Simulation summary

Sc10In3Sb3 in P-62m
functional: r²SCAN
volume per atom: 23.3 A^3/atom

Ti3PtC in Imma
functional: r²SCAN
volume per atom: 14.2 A^3/atom

La2Ni3Zn in R-3m
functional: r²SCAN
volume per atom: 17.4 A^3/atom

Pr2PdO4 in Cmce
functional: r2SCANh
volume per atom: 14.7 A^3/atom

alpha-LiSiON
functional: r²SCAN
volume per atom: 9.8 A^3/atom

Ni4PdPt3 in P4/mmm
functional: r²SCAN
volume per atom: 13.1 A^3/atom

Rh2CuZn3 in Cmmm
functional: r²SCAN
volume per atom: 13.1 A^3/atom

GeSb4Se7 in P-3m1
functional: r2SCAN+D4
volume per atom: 26.5 A^3/atom

Zr15RhSi16 in C2
functional: r²SCAN
volume per atom: 17.4 A^3/atom

Sb2SiTe4 in R-3m
functional: HSE06+D3
volume per atom: 28.1 A^3/atom

Ta3NbSe2 in P4mm
functional: rev-vdW-DF2
volume per atom: 18.8 A^3/atom

Sr24Hf3GeO32 in Pm-3m
functional: r²SCAN
volume per atom: 17.2 A^3/atom

kyawthuite (bismuth antimonate), spin polarization neglected
functional: r²SCAN
volume per atom: 13.1 A^3/atom
experiment: BiSbO4 (C2/c): volume 12.86 Å³/atom (293 K, diffraction)

CaRh3 in C2/m
functional: r²SCAN
volume per atom: 17.2 A^3/atom

In15VSe16S8 in Cm
functional: r2SCAN+rVV10
volume per atom: 32.5 A^3/atom

Rh7B3 in P63mc
functional: r²SCAN
volume per atom: 11.6 A^3/atom

MnFe2Sn3 in Cmmm
functional: r²SCAN
volume per atom: 18.7 A^3/atom

Pb3O2I2 in Pnma
functional: r²SCAN
volume per atom: 29.9 A^3/atom
experiment: volume 28.44 Å³/atom (diffraction)

Sr2Fe2O5 in Pbam
functional: r2SCAN+rVV10
volume per atom: 12.7 A^3/atom
experiment: Sr2Fe2O5 (Ima2): volume 13.57 Å³/atom (diffraction)

SrRh4As12 in Im-3
functional: r²SCAN
volume per atom: 18.7 A^3/atom

beta-GaS in P63/mmc
functional: vdW-DF3-opt2
volume per atom: 21.8 A^3/atom
experiment: volume 21.57 Å³/atom (diffraction)

Y8TaV7O32 in I-4
functional: B3LYP
volume per atom: 12.2 A^3/atom

ZrTaN3 in Ibca
functional: r²SCAN
volume per atom: 12.3 A^3/atom

SrLa2Se4 in I-42d
functional: r²SCAN
volume per atom: 27.5 A^3/atom

Li3BN2 in P42/mnm
functional: r²SCAN
volume per atom: 9.3 A^3/atom
experiment: volume 9.45 Å³/atom (diffraction)

MgMnGeO4 in P4122
functional: r2SCAN+U
volume per atom: 10.8 A^3/atom

CaMg2Sc2O6 in Cmcm
functional: r²SCAN
volume per atom: 11.0 A^3/atom

K2Sn2Se5 in C2/c
functional: r2SCAN+rVV10
volume per atom: 29.6 A^3/atom

PdAl15W8O48 in C2
functional: HSE06
volume per atom: 9.3 A^3/atom

OF2 in Pnma
functional: HSE06+D3
volume per atom: 17.2 A^3/atom

HgGa4As4Se in R3m
functional: r2SCAN+rVV10
volume per atom: 23.6 A^3/atom

MgPt4Cu in Cmmm
functional: r²SCAN
volume per atom: 14.7 A^3/atom